ordered Sn₀.₅Ge₀.₅O₂ (Pnc2, No. 30), neutral germanium vacancy, supercell of 24 atoms
functional: hybrid DFT (HSE06)
remark: doubtful
calculated max. energy gap near E_F: 1.911 eV

AlGa₅P₆ (P3m1, No. 156)
functional: rSCAN
calculated max. energy gap near E_F: 1.761 eV
calculated energy gap between occupied and unoccupied states: 1.761 eV

Zn3SSeTe (P3m1), neutral S vacancy, under +0.75% of biaxial strain in the (0001) plane (on the ordered crystal's own axes), 24-atom cell
functional: HSE06@PBE
calculated max. energy gap near E_F: 1.357 eV
calculated energy gap between occupied and unoccupied states: 1.357 eV

ordered In₀.₂₅Ga₀.₇₅S (P3m1, No. 156), lead substitutional on indium, 1/4 substitution
functional: rev-vdW-DF2
calculated max. energy gap near E_F: 0.327 eV
calculated energy gap between occupied and unoccupied states: 0.000 eV

Se (P3121), neutral Se interstitial, 27-atom cell
functional: DFT (LDA)
calculated max. energy gap near E_F: 0.313 eV
calculated energy gap between occupied and unoccupied states: 0.313 eV
lab value: undoped Se (grey (trigonal), P3121): band gap = 1.8 eV

ordered NaCl₀.₈Br₀.₂ (R3̄m, No. 166)
functional: DFT (PBEsol)
calculated max. energy gap near E_F: 4.176 eV
calculated energy gap between occupied and unoccupied states: 4.176 eV

ordered Sc₀.₂₅Al₀.₂₅In₀.₅N (P2/m, No. 10), cadmium substitutional on indium (site 2 of 2), -1% biaxial strain in the (001) plane (indexed on the ordered cell), 1 in 8
functional: DFT (PBEsol)
calculated max. energy gap near E_F: 0.675 eV
calculated energy gap between occupied and unoccupied states: 0.000 eV

W2Mo2SSe7 (P3m1), neutral Se vacancy (site 4 of 7), 36-atom cell
functional: HSE06@PBE
calculated max. energy gap near E_F: 1.115 eV
calculated energy gap between occupied and unoccupied states: 1.115 eV

AlGa₂As₃ (Cm, No. 8), neutral arsenic vacancy (next to 1 Al and 3 Ga), supercell of 30 atoms
functional: DFT (LDA)
calculated max. energy gap near E_F: 0.523 eV
calculated energy gap between occupied and unoccupied states: 0.000 eV

GeSi2N4 (P21/m)
functional: B3LYP
calculated max. energy gap near E_F: 5.547 eV
calculated energy gap between occupied and unoccupied states: 5.547 eV

MgC₄H₄O₄ (C2, No. 5)
functional: DFT (LDA)
calculated max. energy gap near E_F: 5.270 eV
calculated energy gap between occupied and unoccupied states: 5.270 eV

ordered GaAl₀.₅In₀.₅O₃ (R3, No. 146), neutral hydrogen interstitial, supercell of 40 atoms
functional: DFT (PBEsol)
calculated max. energy gap near E_F: 2.498 eV
calculated energy gap between occupied and unoccupied states: 0.000 eV

pyrargyrite Ag3SbS3 (R3c), neutral Sb vacancy, 28-atom cell
functional: PBEsol+D3(BJ)
calculated max. energy gap near E_F: 0.721 eV
calculated energy gap between occupied and unoccupied states: 0.000 eV
lab value: undoped Ag3SbS3 (pyrargyrite, R3c): optical gap = 1.93 eV (single crystal, 300 K, synthetic crystal, absorption edge)

SiC (P3m1, No. 156), antimony substitutional on silicon (site 2 of 5), 1/20 substitution
functional: DFT (r2SCAN)
calculated max. energy gap near E_F: 2.086 eV
calculated energy gap between occupied and unoccupied states: 0.000 eV
lab value: undoped SiC (4H, P63mc): band gap = 3.26 eV (indirect)

W₂GaCuO₈ (P2, No. 3), fluorine substitutional on oxygen (site 4 of 4), 1/16 substitution
functional: hybrid DFT (HSE06)
remark: doubtful
calculated max. energy gap near E_F: 1.244 eV

ordered W₀.₇₅Mo₀.₂₅O₃ (P4, No. 75)
functional: DFT (r2SCAN)
calculated max. energy gap near E_F: 1.073 eV
calculated energy gap between occupied and unoccupied states: 1.073 eV

Mo4SSe7 (P3m1)
functional: hybrid DFT (HSE06)
calculated max. energy gap near E_F: 1.069 eV
calculated energy gap between occupied and unoccupied states: 1.069 eV

ordered Mg₀.₅Cd₀.₅Se₀.₂₅Te₀.₇₅ (Cm, No. 8), indium substitutional on cadmium (site 2 of 2), with 12.5% indium
functional: mBJ
calculated max. energy gap near E_F: 1.435 eV
calculated energy gap between occupied and unoccupied states: 0.000 eV

Mg3CdZn2O6 (P3m1), neutral Zn-on-Mg antisite (site 2 of 3), 36-atom cell
functional: HSE06+D3(BJ)
calculated max. energy gap near E_F: 2.406 eV
calculated energy gap between occupied and unoccupied states: 2.406 eV

Ga6As5Sb (P1)
functional: HSEsol
calculated max. energy gap near E_F: 0.733 eV
calculated energy gap between occupied and unoccupied states: 0.733 eV

Al₂GaN₃ (Cmc2₁, No. 36), neutral aluminum vacancy (site 1 of 2), supercell of 48 atoms
functional: HSE06@PBE
calculated max. energy gap near E_F: 2.484 eV
calculated energy gap between occupied and unoccupied states: 0.949 eV
total spin moment m_s of the cell: 3 μB
largest local spin magnetic moment μ_spin: 0.227 μB
lab value: Al2GaN3 (alloy, P63mc): band gap = 4.87 eV (film, optical transmittance and reflectance)

Zr₃GeO₈ (I4̄2m, No. 121), scandium substitutional on zirconium (8-fold site), 1/6 substitution
functional: DFT (LDA)
calculated max. energy gap near E_F: 4.023 eV
calculated energy gap between occupied and unoccupied states: 0.000 eV

ordered Mg₀.₂Zn₀.₈S (R3m, No. 160), phosphorus substitutional on sulfur (site 2 of 5), with 6.67% phosphorus
functional: DFT (r2SCAN)
calculated max. energy gap near E_F: 1.660 eV
calculated energy gap between occupied and unoccupied states: 0.482 eV

ordered W₀.₅Mo₀.₅O₃ (P4mm, No. 99), neutral oxygen vacancy (next to 1 W), supercell of 32 atoms
functional: hybrid DFT (HSE06)
remark: doubtful: the moment doesn't fit the electron count, so bands are partly filled on this k-mesh
calculated max. energy gap near E_F: 0.855 eV
calculated energy gap between occupied and unoccupied states: 0.000 eV
total spin moment m_s of the cell: 1.496 μB
largest local spin magnetic moment μ_spin: 0.230 μB

ordered Ge₀.₅Si₀.₅O₂ (C222₁, No. 20), nitrogen substitutional on oxygen (site 1 of 2), 1/16 substitution
functional: HSE06@PBE
remark: doubtful
calculated max. energy gap near E_F: 3.047 eV

orthorhombic tridymite (SiO₂) (C222₁, No. 20), gallium substitutional on silicon, 1/12 substitution
functional: DFT (PBEsol)
calculated max. energy gap near E_F: 5.301 eV
calculated energy gap between occupied and unoccupied states: 0.000 eV
lab value: undoped SiO2 (hexagonal, P3121): band gap = 8.9 eV (direct)

Li₂Si₂O₅ (Ccc2, No. 37), neutral silicon self-interstitial, supercell of 36 atoms
functional: DFT (PBEsol)
calculated max. energy gap near E_F: 2.326 eV
calculated energy gap between occupied and unoccupied states: 2.326 eV

ordered W₀.₅Mo₀.₅S₁.₇₅Te₀.₂₅ (P3m1, No. 156), neutral molybdenum vacancy (site 1 of 2), supercell of 36 atoms
functional: r2SCAN+D3(BJ)-ATM
calculated max. energy gap near E_F: 0.434 eV
calculated energy gap between occupied and unoccupied states: 0.434 eV

GaAlS3 (C2/m)
functional: HSE06@PBE
calculated max. energy gap near E_F: 2.317 eV
calculated energy gap between occupied and unoccupied states: 2.317 eV

ordered Si₀.₅Ge₀.₅ (P3m1, No. 156)
functional: optB86b-vdW
remark: doubtful: the k-points may have missed a band edge, or a crossing of bands
calculated max. energy gap near E_F: 0.272 eV
calculated energy gap between occupied and unoccupied states: 0.272 eV
lab value: Si0.5Ge0.5 (alloy, amorphous): optical gap = 1.45 eV (film, hydrogenated a-Si,Ge:H, about 50 at.% Ge, glow discharge, Tauc plot)

anti-K2NiF4-type Ca₄As₂O
functional: PBE0
calculated max. energy gap near E_F: 2.646 eV
calculated energy gap between occupied and unoccupied states: 2.646 eV

ordered In₀.₅Sc₀.₅N (Cm, No. 8)
functional: B3LYP
calculated max. energy gap near E_F: 3.222 eV
calculated energy gap between occupied and unoccupied states: 3.222 eV